* ZrSeTe (C2/m), +1.6% uniaxial strain along [100]: r2SCAN+SOC calculated E_gap 0.00 eV
* Sn₂CdMgP₂As₂ (P1), -1.5% uniaxial strain along [100]: HSEsol (remark: without LO-TO splitting) highest phonon wavenumber at q = 0 (without LO–TO splitting) 366 cm^-1
* Y3Li2Ag (P4/mmm): PET-MAD-S 1.6 (machine-learned potential) bulk modulus 37 GPa
* CaO (calcium oxide) (Pm3̄m): HSE12s calculated direct gap E_g,dir 5.207 eV [experiment: CaO (phase not stated): smallest direct gap = 6.93 eV (85 K, from exciton states)]
* RuPSe (P2₁/c), +2.25% biaxial strain in the (001) plane: HSE06 calculated E_gap 1.12 eV
* In₂NiPd (Fm3̄m): PBEsol bulk modulus 138 GPa
* InAl4PAs4 (R3m), +2% biaxial strain in the (0001) plane: GW (G₀W₀@r2SCAN) calculated E_gap 1.49 eV
* CdTlNaS₂ (C2/m): optB88-vdW hole effective mass (harmonic mean over directions) 0.494 m₀
* NbIn₆SbTe₄ (C2/m): HSEsol cell volume per atom 27.5 Å3/atom
* CaSr₂SbBrCl₂ (P4/mmm): HSE06 (remark: doubtful: it includes the strain energy of another functional's geometry) ΔE_mix vs. P4/mmm Sr₂CaSbBr₃ and P4/mmm Sr₂CaSbCl₃ 0.588 meV atom⁻¹
* HgNa₂Cs₂As₂ (R3̄m): r²SCAN (remark: without LO-TO splitting) highest phonon wavenumber at q = 0 (without LO–TO splitting) 238 cm^-1
* KPN₂ (Fd3̄m): PBEsol static relative permittivity 16.6
* GaAl₃S₄Te₂ (Cm): PBEsol electronic density of states near the Fermi level (within about 0.2 eV) 0.049 states/eV per atom
* Cu₂CaSiSe₄ (I4̄2m), on the lattice of CaCu2SiS4: r2SCAN+D4 frequency of the lowest Γ-point optical mode (negative values denote imaginary frequencies) -56.12 cm^-1, average ε_∞ 7.511, direction-averaged n(0) 2.741
* Ga₄In₂AuAgLa₂ (C2), +1.6% biaxial strain in the (001) plane: PBEsol electronic density of states near the Fermi level (within about 0.2 eV) 0.294 states/eV per atom, mean biaxial stress (tension positive) 2.236 GPa
* AlGaO₃ (R3m), at 0.5 GPa: LDA (VWN) calculated direct gap E_g,dir 1.921 eV [experiment: AlGaO3 (alloy, R-3c): band gap = 6.45 eV (film, XPS energy-loss onset)]
* La2AuAg3 (Pmm2): vdW-DF-cx cell volume per atom 23.1 Å3/atom
* AlAg₈ (I4/mmm), +3% biaxial strain in the (110) plane, other dimensions held: r²SCAN (remark: without LO-TO splitting) highest phonon wavenumber at q = 0 (without LO–TO splitting) 169 cm^-1
* CdLi₂SiSe₂STe (Cm): HSE06 (remark: doubtful: it includes the strain energy of another functional's geometry) ΔE_mix vs. Cm Li₂CdSiSe₃Te and Cm Li₂CdSiS₃Te -2.773 meV atom⁻¹
* Ag₂Na₂Br₃I (C2): PBEsol cell volume per atom 33.1 Å3/atom
* Ti₃S₂Se₄ (P3m1), -1% biaxial strain in the (0001) plane: r2SCAN+D3(BJ) (remark: without LO-TO splitting) highest phonon wavenumber at q = 0 (without LO–TO splitting) 375 cm^-1
* Ru2CuAl3 (Pm), on the lattice of Ag2CuAl3: r2SCAN+D3(BJ)-ATM electronic density of states near the Fermi level (within about 0.2 eV) 0.751 states/eV per atom
* RhLaSi₃ (I4mm): PBEsol electronic density of states near the Fermi level (within about 0.2 eV) 0.359 states/eV per atom
* tetragonal lead titanate (P4mm): PBEsol (remark: without LO-TO splitting) highest phonon wavenumber at q = 0 (without LO–TO splitting) 677 cm^-1 [experiment: highest zone-centre phonon = 626.8 cm⁻¹ (tetragonal perovskite, ceramic, 300 K, unpolarised Raman)]
* Na3As-type sodium antimonide, at 2 GPa: HSE06 ΔV/V_0 -7.537 %
* Ag₂CaSiSeS₃ (P1): PBEsol cell volume per atom 21.2 Å3/atom
* Mo₂WTaP₄ (Fmm2): r²SCAN electrical resistivity at 300 K 22.4 μΩ cm
* CdLiCsS₂ (I4̄m2): PBEsol static relative permittivity 10.5
* ZnCdTe₂ (R3m), +2.25% shear strain between [1-100] and [0001]: PBEsol calculated E_gap 0.69 eV
* ZnHgMg₂Se₄ (I4̄2m): LDA cell volume per atom 25.0 Å3/atom
* Mg₄TeSe₃ (Pm3̄m), -2% biaxial strain in the (111) plane: r²SCAN frequency of the lowest Γ-point optical mode (negative values denote imaginary frequencies) 63.17 cm^-1
* ZnMg₃Cd₂Se₆ (P1): vdW-DF-cx cell volume per atom 26.9 Å3/atom